First-principles data

Crystal, Symmetry, System, Functional, Remark, Result, measured
tetragonal gamma-lithium aluminium oxide, -, "Sn_{Al}, 1 in 8", LDA, doubtful: it includes the strain energy of another functional's geometry, energy of substitution 5.95 eV, -
(10-10)-oriented PbMg surface, "R-3m, No. 166", 9.3 Å film, WC, -, workfunction 3.76 eV, -
stishovite (silicon(IV) oxide), -, "(110) facet, 11.9 Å film", HSE06@PBE, -, theoretical bandgap energy 6.00 eV, "bulk SiO2 (P42/mnm): optical gap = 8.75 eV (single crystal, 290 K, optical absorption threshold)"
(001)-oriented WGeSi surface, "Cmcm, No. 63", 6.9 Å film, r2SCAN, -, workfunction 4.37 eV, -